Calculated properties

crystal  symmetry  system  method  remark  result  experiment
intermetallic Pd2Ni4ZnCd5  I4/mmm  -  r2SCAN+rVV10  -  formation energy -0.13 eV per atom  -
silver zirconium chloride Ag2ZrCl6  R-3  -  HSE06+D3(BJ)  -  Debye temperature derived from elastic moduli 150.7 K  -
copper vanadium oxide CuV2O6  P-1  uniaxially strained by -0.5% along [001]  HSEsol  -  maximum local spin moment 0.738 μB  unstrained CuV2O6 (triclinic, P-1): ordered moment 0.7 μB (for Cu, 0 K, powder neutron diffraction with NMR extrapolation)
cesium sodium indium bromide Cs2NaInBr4  P2/m  fixed Cs2NaInI4 cell  PBEsol  -  calculated band gap 2.97 eV  -
TlIO3  R3m  -  HSE06  -  crystal density 6.474 g/cm³; nearest-neighbor distance averaged over all atoms 2.026 Å; unit cell dimension a 6.379 Å; unit-cell parameter c 8.283 Å; mean Tl-site bond distance (CN = 12) 3.326 Å  density 6.8 g/cm³ (trigonal), a = 6.344, c = 7.925 Å (298 K, X-ray powder diffraction)
As3PS6  Pm  -  HSE06+D3(BJ)  -  mean atomic volume 20.8 Å3/atom  -
WAl  Fd-3m  -  PBEsol  -  crystal density 11.73 g/cm³; nearest-neighbor distance averaged over all atoms 2.686 Å; unit cell dimension a 6.203 Å; minimum distance from W to any other atom 2.686 Å  -
intermetallic TaAl5  Cm  -  r2SCAN  -  electron-phonon coupling strength λ 0.371; electron mean free path at 300 K 11.01 nm  -
Ge3Sn6C  R3m  at 6 GPa  r2SCAN  -  mean atomic volume 25.2 Å3/atom  -
intermetallic SrIr3Ga2  P6/mmm  -  r2SCAN  -  formation energy -0.55 eV per atom  -
intermetallic Ti3Pd5  P4/mmm  under biaxial strain of -1.6% in the (110) plane  PBEsol  without LO-TO splitting  highest Γ-point phonon frequency 280 cm^-1  -
Ba2MgO3  P-3m1  -  rSCAN  -  calculated minimum direct energy gap 2.756 eV  -
Mg3Zn3S2Te4  P3m1  -  HSE06  -  calculated band gap 1.48 eV  -
intermetallic TaWMo4  Cmmm  under biaxial strain of -1% in the (010) plane  r2SCAN  -  mean atomic volume 15.8 Å3/atom  -
TiTe2S  P21/m  -  HSE06+D3(BJ)  -  formation energy -0.85 eV per atom  -
Ti2Mo2CN  Imm2  -  LDA  -  mean atomic volume 12.0 Å3/atom  -